First-principles data

Experimentally, ZnSe (F-43m) has a volume of 22.55 Å³/atom (diffraction).
Task: estimate the r2SCAN+D3(BJ) result for ZnSe (#225).
Answer: atomic volume 18.4 A^3/atom

Task: estimate the DFT (PBE) result for Dy12Co2In3 (I4/mmm).
Answer: atomic volume 27.2 A^3/atom

Q: What does DFT (r2SCAN) give for Sn2ZrHfO6 (Pmm2)?
A: The atomic volume is 14.2 A^3/atom.

Task: estimate the PET-OMat-S (machine-learned potential) result for MgCd2ZnS4 (#156).
Answer: atomic volume 23.9 A^3/atom

Task: estimate the DFT (PBE) result for KNaH2S2 (#6) (-0.5% isotropic strain within the (001) plane).
Answer: atomic volume 21.6 A^3/atom

Q: What does DFT (PBE) give for Ag5CuGaSn (Pmm2) (at 2.5 GPa)?
A: The atomic volume is 17.2 A^3/atom.

Q: What does PBE+D3(BJ) give for SnCdO2 (P4mm) (at 4 GPa)?
A: The atomic volume is 15.3 A^3/atom.

Q: What does DFT (LDA) give for Sr4As2O (#139)?
A: The atomic volume is 26.0 A^3/atom.

Measurements on Sr2CrO4 (Pna21) at ambient pressure find a volume of 14.80 Å³/atom (diffraction).
Q: What does r2SCAN+rVV10 give for alpha-Sr2CrO4 (I4/mmm) (at 6 GPa)?
A: The atomic volume is 12.4 A^3/atom.

Task: estimate the PET-OMAD-S (machine-learned potential) result for CdHgTe2 (#156) (uniaxial strain ∥ [11-20]: -1%).
Answer: atomic volume 34.3 A^3/atom

In the lab, ZnS (P63mc) shows a volume of 19.81 Å³/atom (diffraction).
Q: What does SevenNet-l3i5 (machine-learned potential) give for wurtzite ZnS?
A: The atomic volume is 20.3 A^3/atom.

Q: What does PBE+U give for Na6TiVO7 (#7)?
A: The atomic volume is 15.2 A^3/atom.

Task: estimate the DFT (r2SCAN) result for SnGe6C (#156).
Answer: atomic volume 21.1 A^3/atom

In the lab, unstrained AgO4I (I41/a) shows a volume of 14.51 Å³/atom (diffraction).
Task: estimate the MACE-MPA-0+D3(BJ) (machine-learned potential) result for AgO4I (#121) (+1% isotropic strain within the (001) plane).
Answer: atomic volume 16.3 A^3/atom

Task: estimate the PET-OMat-S+D3(BJ) (machine-learned potential) result for GaAl2N3 (#21) (under 2.5 GPa pressure).
Answer: atomic volume 10.6 A^3/atom

Task: estimate the GFN1-xTB (tight binding) result for ZrSi5N8 (#166).
Answer: atomic volume 9.5 A^3/atom

Q: What does DFT (PBEsol) give for Ga2In2PAs3 (#8)?
A: The atomic volume is 24.7 A^3/atom.

Task: estimate the MACE-MPA-0 (machine-learned potential) result for LuScSi2O7 (#5) (-0.8% isotropic strain within the (010) plane).
Answer: atomic volume 12.2 A^3/atom

Task: estimate the revPBE result for SrAg4Bi2 (#166).
Answer: atomic volume 26.3 A^3/atom

Experimentally, In (I4/mmm) has a volume of 26.02 Å³/atom (diffraction).
Task: estimate the DFT (PBE) result for bcc In.
Answer: atomic volume 27.8 A^3/atom

As measured, unstrained BN (P63/mmc) has a volume of 9.04 Å³/atom (diffraction).
Q: What does DFT (LDA) give for h-BN (-1.2% isotropic strain within the (0001) plane)?
A: The atomic volume is 8.2 A^3/atom.

Q: What does MACE-MPA-0 (machine-learned potential) give for CdSnSi2O7 (C2) (+1.5% biaxial strain in the (001) plane)?
A: The atomic volume is 12.5 A^3/atom.

Q: What does PET-MAD-S 1.6 (machine-learned potential) give for HfSi2N4 (#6)?
A: The atomic volume is 12.0 A^3/atom.

In the lab, Ti (Im-3m) at ambient pressure shows a volume of 17.68 Å³/atom (298 K, diffraction).
Task: estimate the DFT (PBEsol) result for β-Ti (under 3 GPa pressure).
Answer: atomic volume 16.1 A^3/atom